compound	space group	system	method	remark	result	experimental value
ZrSb2	Fddd	-2.25% biaxial strain in the (100) plane	PBE	-	cell volume per atom 23 Å³/atom	unstrained ZrSb2 (Pnnm): volume 24.13 Å³/atom (diffraction)
Sn2SSe	P4/mmm	+0.8% [100] uniaxial strain	PBE	-	cell length c 5.956 angstrom; density 5.459 g cm⁻³; mean distance to the closest neighbouring atom 2.978 angstrom; minimum distance from Sn to its nearest neighbors 2.978 angstrom; longest Sn–neighbour distance in the first coordination sphere 2.983 angstrom; strain averaged over the two transverse directions -0.237 %	-
ZnCdSeTe	Pmm2	-2% uniaxial strain along [010]	PBEsol	-	reciprocal of the direction-averaged inverse hole effective mass 0.156 m_0; energy difference ΔE with respect to the unstrained lattice 2.080 meV atom⁻¹; uniaxial stress (tension positive) -1.153 GPa	-
Zn2CdHgTe4	P-42m	-	Stillinger-Weber (force field)	-	cell volume per atom 31 Å³/atom	-
InS	-	sheet, -0.5% biaxial strain in its plane	rSCAN	-	reciprocal of the direction-averaged inverse hole effective mass 0.554 m_0	-
IrNiSi2	Pmm2	+2% biaxial strain in the (001) plane, other dimensions held	r²SCAN	-	density of states within about 0.2 eV of the Fermi energy 0.282 states/eV per atom; average Fermi velocity 5.528 10⁵ m/s	-
Mo4S7Se	P3m1	under 2 GPa pressure	GFN1-xTB (tight binding)	doubtful: it relaxed to a cell whose proportions differ from the given one's by over 8%	effective mass of electrons 0.83 m_0	-
Sn5Si	P3m1	-	r²SCAN	-	density 5.285 g cm⁻³; mean distance to the closest neighbouring atom 2.719 angstrom; unit cell dimension a 4.512 angstrom; cell length c 11.08 angstrom; average Sn-site bond length (4 nearest neighbors) 2.783 angstrom	-
Au3PS4	Pmn21	on the lattice of Ag3PS4	HSE06	-	calculated energy band gap 1.6 eV	-
Ta3NbV2N6	P321	+0.8% biaxial strain in the (0001) plane	PBEsol	-	cell volume per atom 11 Å³/atom	-
C15 MgZn2	Fd-3m	-3% biaxial strain in the (001) plane, other dimensions held	PET-OMAD-S (machine-learned potential)	-	energy difference ΔE with respect to the unstrained lattice 15.16 meV atom⁻¹; mean in-plane stress (negative in compression) -5.480 GPa	-
PtNi3GeSi3	Pm	-	SevenNet-l3i5 (machine-learned potential)	-	bulk modulus B 156 GPa	-
BaHfO2F2	R3m	under 3 GPa pressure	GLLB-SC	-	calculated Eg (direct) 7.741 eV	-
MnCoNi6	P4/mmm	-3% [110] uniaxial strain	LDA	-	density of states within about 0.2 eV of the Fermi energy 1.262 states/eV per atom; spin polarization around the Fermi energy -53.12 %; largest local spin magnetic moment μ_spin 2.973 Bohr magnetons	-
cubic distrontium silicide	-	-	SevenNet-l3i5 (machine-learned potential)	-	longitudinal sound speed in the polycrystalline material 4.050 km/s; transverse wave speed cT in a polycrystalline solid 2.219 km/s; elastic-constant Debye temperature TD 219.3 K	-
manganese(II) selenide	P63/mmc	+2.4% equibiaxial strain in (11-20)	PBEsol	not the ground state	density of states within about 0.2 eV of the Fermi energy 0.729 states/eV per atom; average Fermi velocity 3.826 10⁵ m/s; spin polarization around the Fermi energy -3.45 %; largest local spin magnetic moment μ_spin 3.748 Bohr magnetons; energy difference ΔE with respect to the unstrained lattice 3.878 meV atom⁻¹; mean in-plane stress (negative in compression) 1.856 GPa	-
chalcopyrite copper indium diselenide	-	-	r²SCAN	doubtful: the gap is so narrow that the bands may be crossed or inverted	calculated energy band gap 0.0 eV	band gap 1.02 eV (chalcopyrite, approximate)
MoSSe	P-6m2	+3.6% equibiaxial strain in (0001)	PBE+D3(BJ)	-	cell volume per atom 20 Å³/atom	-
Sc2GaAlN4	R3m	under 9 GPa pressure	PBE	-	lowest zone-centre optic mode frequency (negative when imaginary) 123.0 cm⁻¹; ⟨ε∞⟩ 9.003; mean long-wavelength refractive index 3.000	-
AuCuAl2O4	P-6m2	under 9 GPa pressure	PBE	-	calculated Eg (direct) 1.871 eV	-
TiVSi	R3m	-	LDA	-	density of states within about 0.4 eV of the Fermi energy 0.959 states/eV per atom	-
Pb2HfTiS6	Pmm2	-	r²SCAN	doubtful: it includes the strain energy of another functional's geometry	formation energy -1.1 eV/atom	-
ZrCrN2	P4/mmm	+2.25% biaxial strain in the (001) plane, other dimensions held	LDA	-	net magnetic moment μ 0.7 μB/atom	-
InGa7P5As3	Cm	-1% uniaxial strain along [010]	HSE06@PBE	doubtful: the k-mesh, or the interpolation on it, may be too coarse	calculated Eg (direct) 1.562 eV	-